Simulation summary

Q: What does PBE+D3(BJ) give for a Cl_S center in Hf1 S1 Se1 [P3m1, #156] (1 out of 9)?
A: The lattice constant a is 3.644 Å, the lattice constant c is 5.960 Å, the mean distance from the doped site to its 3 nearest neighbours is 2.671 Å and the change in volume per atom is -0.075 %.

Experimentally, Sr3Ti2O7 (I4/mmm) has an optical gap of 3.22 eV (taken as an indirect gap, at an unstated temperature, by photocurrent spectroscopy).
Q: What does r2SCAN+rVV10 give for n = 2 Ruddlesden–Popper Sr₃Ti₂O₇?
A: The theoretical widest gap near the Fermi level is 2.278 eV and the theoretical gap between filled and empty levels is 2.278 eV.

Q: What does AM05 give for the (11-20) surface of Al5P2As3 [R3m] (6.0 Å film) (remark: doubtful: it includes the strain energy of another functional's geometry)?
A: The surface energy is 0.88 J/m².

Q: What does PET-OMAD-S+D3(BJ) (machine-learned potential) give for a neutral Cu interstitial in In4TeSeS2 [P3m1] (under -1.5% of biaxial strain in the (0001) plane (on the ordered crystal's own axes), 32-atom cell, from the pure elements)?
A: The defect formation energy is 0.98 eV.

Q: What does PBEsol give for Li6 Nb2 O6 Ta1 [P-31m, #162]?
A: The volume is 8.9 Å³ per atom.

Q: What does PBE give for Pd1 Zn1 Zr2 [P4/mmm, #123]?
A: The density of states within about 0.2 eV of the Fermi level is 0.813 states/eV per atom and the mean Fermi velocity is 3.542 10⁵ m/s.

Task: estimate the PBE result for ordered Cs₀.₅Rb₀.₅SrCl₃ [Amm2, #38].
Answer: mean electron mass 0.43 electron masses

Q: What does PBEsol give for a Cu1 Sn4(1 1 0) slab [Ccce, #68] (5.5 Å thin film)?
A: The work function is 4.36 eV.

Task: estimate the PBE result for a (001)-oriented slab of C3 Hf1 Ta2 (parent-cubic {110} orientation, thickness of about 10 Å, with replacement of the outermost tantalum by aluminum).
Answer: density of states within about 0.2 eV of the Fermi level 0.543 states/eV per atom

Task: estimate the optB88-vdW result for a wurtzite gallium(III) nitride(10-10) slab (11.2 Å thin film) (remark: doubtful: it includes the strain energy of another functional's geometry).
Answer: surface energy 1.85 J/m²

Task: estimate the HSE06@PBE result for a sheet of PtSe2.
Answer: electron affinity 4.16 eV

Task: estimate the rev-vdW-DF2 result for Hf1 Pt1 S2 Te2 [Pm, #6].
Answer: density of states within about 0.2 eV of the Fermi level 0.188 states/eV per atom

Q: What does r2SCAN give for a Bᵢ× center in C1 Hf1 N1 Nb1 [R3m, #160] (28-atom supercell)?
A: The density of states within about 0.4 eV of the Fermi level is 0.305 states/eV per atom.

Task: estimate the PET-MAD-S 1.6 (machine-learned potential) result for a freestanding sheet of Mo3 S4 Se2 (remark: doubtful: the cell and its end members may not have kept one structure).
Answer: energy of mixing from MoSe2 and MoS2 as such sheets -4.386 meV/atom

Q: What does LDA give for a Hᵢ× center in 3C-carborundum (carbon-rich, 54 atoms/cell) (remark: doubtful: it includes the strain energy of another functional's geometry)?
A: The defect formation energy is 2.19 eV.

Task: estimate the PBE result for La1 Li1 O4 V1 [P4/nmm, #129].
Answer: largest spin moment on one atom 0.548 μB

Q: What does PBE give for a Zr_Hf× center in C3 Hf2 Zr1 [P-3m1, #164] (24-atom supercell)?
A: The density of states within about 0.4 eV of the Fermi level is 0.144 states/eV per atom.

Task: estimate the PET-MAD-S 1.6 (machine-learned potential) result for ordered Mg₀.₈Cd₀.₂Se [R3m, #160].
Answer: shear modulus (Hill average) 17.32 GPa, Young's modulus (Hill average) 46.35 GPa, elastic constant C11 75.89 GPa, elastic constant C12 36.15 GPa, elastic constant C13 31.18 GPa and elastic constant C33 80.69 GPa

Q: What does PW91 give for a Nb_Ta center in Ta₂O₅ (tantalum(V) oxide) [Cmmm, #65] (1 out of 8) (remark: doubtful: it includes the strain energy of another functional's geometry)?
A: The substitution energy is 0.75 eV.

Q: What does PBE give for Cd4SeTe3 [Cm]?
A: The energy of formation is -0.49 eV per atom.

Q: What does r2SCAN give for a Ni3 Si1 W2(10-10) slab [P6₃/mmc, #194] (4.1 Å thin film)?
A: The density of states within about 0.2 eV of the Fermi level is 1.221 states/eV per atom.

Task: estimate the r2SCAN result for LaLuO2Cl2 [Imma] (remark: doubtful: it includes the strain energy of another functional's geometry).
Answer: energy of mixing from LaOCl and LuOCl in the P4/nmm structure 15.46 meV/atom

Task: estimate the r2SCAN result for a Ge_Al center (site 2 of 2) in D022 niobium trialuminide (1 out of 27) (remark: doubtful: it includes the strain energy of another functional's geometry).
Answer: substitution energy 0.66 eV

Task: estimate the PBEsol result for Au1 In1 Sn2 [P4/mmm, #123] (remark: doubtful).
Answer: mean Fermi velocity 8.678 10⁵ m/s